- chalcopyrite CdGeP2 in I-42d, lead-for-germanium substitution, 1 out of 8: EV93 theoretical max. energy gap near EF 1.064 eV, theoretical energy separation between the highest filled and lowest empty states 1.064 eV; vs experimental value: undoped CdGeP2 (I-42d): band gap 1.72 eV